## strontium palladium fluoride SrPdF6 in No. 148, neutral H interstitial defect, simulation box of 32 atoms
HSE06 results
calculated widest gap near the Fermi level: 2.935 eV
calculated gap between filled and empty levels: 2.935 eV
net spin moment of the cell: 1 μB
largest spin moment on one atom: 0.662 μB

## copper thallium aluminum selenide Cu2TlAlSe4 in No. 82
PBEsol results
calculated widest gap near the Fermi level: 0.505 eV
calculated gap between filled and empty levels: 0.000 eV

## Hg4ZnSeTe4 in No. 82, neutral vacant Te site, simulation box of 30 atoms
HSE06 results
calculated widest gap near the Fermi level: 1.013 eV
calculated gap between filled and empty levels: 1.013 eV

## sillimanite (Al2SiO5), Bi replacing Al (4-fold site), 1 out of 16
LDA results
calculated widest gap near the Fermi level: 3.575 eV
calculated gap between filled and empty levels: 3.575 eV
experimental value: undoped Al2SiO5 (Pnma): band gap 9.1 eV (single crystal, XPS valence edge plus core-level electron energy loss onset)

## MgSiO3 ilmenite
HSE06 results
calculated widest gap near the Fermi level: 8.139 eV
calculated gap between filled and empty levels: 8.139 eV
experimental value: MgSiO3 (enstatite, Pbca): band gap 8.8 eV (300 K, normal-incidence specular reflectance)

## chalcopyrite CuGaS2 in No. 122, Rh replacing Ga, 1 out of 8
HSE06 results
calculated widest gap near the Fermi level: 0.934 eV
calculated gap between filled and empty levels: 0.000 eV
experimental value: undoped CuGaS2 (I-42d): band gap 2.47 eV (295 K, E0(A) transition)

## Cd3STe2 in P1, Cl substituting for Te (site 2 of 4), 1 in 8
HSE06 results
calculated widest gap near the Fermi level: 1.118 eV
calculated gap between filled and empty levels: 0.000 eV

## KPbP in P63mc, neutral P-on-Pb antisite, 24-atom cell
HSE06 results
calculated widest gap near the Fermi level: 0.283 eV
calculated gap between filled and empty levels: 0.000 eV

## In3Ga4AsSb6 in No. 1, neutral antisite Ga on the In sublattice (site 3 of 3), simulation box of 28 atoms
HSE06 results
calculated widest gap near the Fermi level: 0.302 eV
calculated gap between filled and empty levels: 0.302 eV

## yttrium scandium indium nitride Y4Sc3InN8 in No. 44, La replacing Y (site 2 of 4), 1 out of 8
B3LYP results
remark: doubtful: the cells may differ in a second way, such as a distortion that only some of them made, so their differences needn't come from the stated change
calculated widest gap near the Fermi level: 2.067 eV
calculated gap between filled and empty levels: 2.067 eV

## Si4Ge3Sn in No. 5, C replacing Sn, 1 out of 6
PBE0+SOC results
calculated widest gap near the Fermi level: 1.352 eV
calculated gap between filled and empty levels: 1.352 eV

## Ga4Al4N7P in No. 8
r2SCAN0 results
calculated widest gap near the Fermi level: 1.859 eV
calculated gap between filled and empty levels: 1.859 eV